| Crystal | Symmetry | Case | Functional | Calculated Eg [eV] | experimental value |
|---|---|---|---|---|---|
| Pt3Cd3SnSb | Pmm2, No. 25 | fixed Pt3Zn3SnSb cell | PBE | 0.00 | - |
| W3MoS8 | Imm2, No. 44 | (010) biaxial strain, ε = -3% | LDA | 0.86 | Mo0.25W0.75S2 (alloy, P63/mmc): band gap = 2.27 eV (1 layer, 300 K, scanning tunnelling spectroscopy) |
| Ga4Se3Te3 | C2, No. 5 | - | GLLB-SC | 1.12 | - |
| WMoSe2Te2 | P3m1, No. 156 | under uniaxial strain of -1.5% in the [11-20] direction | rev-vdW-DF2 | 0.51 | - |
| cubic CsPbBr3 | Pm-3m | - | PBE0@PBE | 2.88 | - |
| defect chalcopyrite cadmium selenogallate | I-4, No. 82 | (110) biaxial strain, ε = +1.5% | HSE06@PBE | 2.14 | unstrained CdGa2Se4 (I-4): band gap = 2.47 eV (powder, 295 K, diffuse reflectance) |
| 2H-tungsten(IV) sulfide | P6_3/mmc, No. 194 | - | LDA | 0.92 | band gap = 1.4 eV (indirect, bulk) |
| LaBiAl2O6 | R32 | -3% biaxial strain in the (0001) plane | PBE | 2.76 | - |
| BaCaZr2O6 | P4/mmm | - | HSEsol | 4.73 | - |
| InAl3O6 | Cm, No. 8 | fixed GaAl3O6 cell | HSE06@PBE | 4.62 | - |
| Pb2TiSnO6 | Pmm2, No. 25 | under uniaxial strain of +0.5% in the [100] direction | PBE | 1.90 | - |
| HfZrTi2Ge4Si4 | C222, No. 21 | under uniaxial strain of -1.5% in the [010] direction | r2SCAN | 0.00 | - |
| GaB5P6 | Cm | - | r2SCAN | 0.34 | - |
| Cs2CuGaCl6 | Fm-3m, No. 225 | - | SCAN | 0.00 | - |
| zincblende beryllium monosulfide | - | - | PBE+U | 3.14 | band gap = 5.5 eV |
| PbHgTe2 | R3m, No. 160 | (0001) biaxial strain, ε = +2.4% | HSE06@PBE | 0.74 | - |